DFT results

r2SCAN+SOC predicts that a neutral Ga vacancy in Hf4ZnGaN2 (space group P-6m2) (32-atom cell, from the pure elements) (remark: doubtful: it includes the strain energy of another functional's geometry) has a ΔEf of 3.1 eV. r2SCAN+D3(BJ) gives monoclinic InGaAl4Sb2As4 (space group Cm) a calculated band-gap energy of 0.8 eV. SevenNet-0 (machine-learned potential) gives rhombohedral SnSi7C8 (space group R3m) an enthalpy of formation of -0.1 eV/atom. DFT (r2SCAN) gives a P atom occupying a Se lattice site in rhombohedral SrLaAsSe (space group R3m) (site fraction 1/7) a lattice parameter along the a axis of 4.417 Å, a unit-cell parameter c of 21.65 Å, a ⟨d⟩ from the doped site to its 6 NNs of 3.101 Å and a per-atom volume change ΔV/V0 of -0.404 %. HSE06+D3 predicts that Cl substituting for Br in C2NH8Br (space group P21/m) (1 in 4) has a lattice parameter along the a axis of 4.498 Å, a b-axis lattice constant of 6.086 Å, a unit-cell parameter c of 8.269 Å, a ⟨d⟩ from the doped site to its 3 NNs of 2.177 Å and a per-atom volume change ΔV/V0 of -1.703 %. v2-sregTM predicts that the (10-10) surface of Ca3Pt2In3 (space group P-62m) (6.4 Å film) (remark: doubtful) has a density of electronic states g(E) within roughly 0.2 eV on either side of the Fermi level of 0.737 states/eV per atom. optB86b-vdW gives tetragonal TaNbTe8 (tantalum niobium telluride) (space group P422) an enthalpy of formation of -0.3 eV/atom. MACE-MPA-0 (machine-learned potential) gives a Gd atom occupying a Ta lattice site in wolframite-type gallium orthotantalate (site fraction 1/4) a substitution energy of 3.6 eV. DFT-PBEsol predicts that a (110)-oriented surface of cubic intermetallic LaYAgZn (space group F-43m) (7.7 Å thick film) has a workfunction of 3.2 eV. DFT (LDA) predicts that trigonal InGeTe3 (space group P-31m) has a polycrystalline shear modulus in the Voigt-Reuss-Hill approximation of 15.92 GPa, a Young's modulus (Voigt–Reuss–Hill average) of 40.36 GPa, a C11 of 78.42 GPa, a C12 of 25.69 GPa, a C13 of 13.62 GPa and a C33 of 30.36 GPa. r2SCAN+SOC predicts that rhombohedral HfTi2C2 (hafnium titanium carbide) (space group R-3m) (remark: doubtful: it includes the strain energy of another functional's geometry) has an enthalpy of formation of -0.9 eV/atom. BEEF-vdW gives monoclinic Se18S8I (space group C2) (mid pair) a calculated maximum bandgap in the neighbourhood of the Fermi energy of 0.441 eV and a calculated electronic gap between occupied and empty levels of 0.228 eV. r2SCAN+SOC predicts that a (010)-oriented surface of orthorhombic SrLaAuSTe2 (space group Cmcm) (7.2 Å thick film) (remark: doubtful: it includes the strain energy of another functional's geometry) has a surface energy σ of 0.5 J/m². DFT (r2SCAN) predicts that a (110)-oriented surface of tetragonal intermetallic Ca4Au5In (space group P4/mmm) (10.1 Å thick film) has a workfunction of 3.0 eV. DFT-PBEsol predicts that a neutral vacant Sb site (9-fold site) in monoclinic Cs3KAg2Sb2 (cesium potassium silver antimonide) (space group Pm) (relative to the pure elements, supercell of 32 atoms) has a ΔEf of 2.6 eV. GAM predicts that a neutral vacant Mg site (next to 6 In and 2 Mg) in monoclinic intermetallic Ca3Mg3In8 (space group C2/m) (relative to the pure elements, supercell of 28 atoms) (remark: doubtful: it includes the strain energy of another functional's geometry) has a ΔEf of 0.4 eV. DFT-PBEsol predicts that tetragonal Cu5Al2Si (copper aluminum silicide) (space group I4/mmm) has a wavenumber of the lowest-lying optical phonon at the Brillouin zone centre (negative if imaginary) of 114.6 1/cm. optB88-vdW predicts that a neutral Pd-on-Pt antisite in Sc2PtPd (space group Fm-3m) (32-atom cell, from the pure elements) (remark: doubtful: it includes the strain energy of another functional's geometry) has a ΔEf of 0.8 eV. HSE12 predicts that a (100)-oriented surface of monoclinic SrPSe3 (space group P21/c) (11.5 Å thick film) has an ionisation energy of 6.1 eV. optB86b-vdW predicts that a (100)-oriented surface of tetragonal intermetallic TaNbIn (space group I4mm) (8.7 Å thick film) has a density of electronic states g(E) within roughly 0.2 eV on either side of the Fermi level of 1.146 states/eV per atom. DFT-PBEsol gives the (001) surface of PdNi2P (space group Cmcm) (13.0 Å film) a workfunction of 4.2 eV. DFT (r2SCAN) gives tetragonal dinickel silicide (space group P4/nmm) an enthalpy of formation of -0.5 eV/atom. Experimentally, Ni2Si (Pnma) has a formation enthalpy of -33.6 kcal/mol (298 K). OFR2 gives a neutral vacant Ni site in trigonal Ca3Cu2Ni2As4 (calcium copper nickel arsenide) (space group P-3m1) (relative to the pure elements, supercell of 33 atoms) (remark: doubtful: it includes the strain energy of another functional's geometry) a ΔEf of 1.3 eV. DFT (r2SCAN) gives Hf2Ni2AlSb (space group I-42d) a V/N of 18 Å^3/atom. r2SCAN+rVV10 gives a neutral Sc antisite on the Al site (site 2 of 2) in monoclinic ScIn2Al2N5 (scandium indium aluminum nitride) (space group Cm) (relative to the pure elements, supercell of 30 atoms) a ΔEf of -1.8 eV. DFT (r2SCAN) gives a neutral Ru antisite on the Pt site in tetragonal HfRuPtSi2 (hafnium ruthenium platinum silicide) (space group I-4m2) (simulation box of 45 atoms) an average outward displacement of the defect's nearest neighbors of -0.064 Å and a largest displacement of a host atom of 0.079 Å. DFT (r2SCAN) predicts that a Ge atom occupying a vanadium lattice site in scheelite-type lutetium vanadate (site fraction 1/4) has a total magnetic moment per cell of 1 μB and a maximum atom-resolved spin moment of 0.128 μB. PET-OMat-S (machine-learned potential) gives tetragonal Ca4Cu6AlInSn8 (space group I-42m) an enthalpy of formation of -0.3 eV/atom. HSE06+D3 predicts that an ultrathin sheet of monoclinic Hf2ZrS4Se2 (space group C2) (2-layer slab) has a calculated band-gap energy of 1.7 eV. SevenNet-0 (machine-learned potential) gives DyAl2Si2 (space group P-3m1) (remark: not the ground state) a V/N of 20 Å^3/atom. Measurements on DyAl2Si2 (P-3m1) find a volume of 19.93 Å³/atom (diffraction). DFT (r2SCAN) predicts that a (100)-oriented surface of tetragonal Cu8Si (copper silicide) (space group I4/mmm) (15.0 Å thick film) has a workfunction of 4.3 eV. DFT (r2SCAN) gives hexagonal barium iridium trioxide (space group P63mc) a lattice parameter along the a axis of 5.774 Å, a unit-cell parameter c of 5.157 Å, a crystallographic density Dx of 8.422 g cm⁻³, a mean nearest-neighbour distance of 2.192 Å and a mean Ba–neighbor distance (9 nearest neighbors) of 2.884 Å. In experiments on BaIrO3 (5H, C2/m), the density is 9.08 g/cm³ (crystallographic density).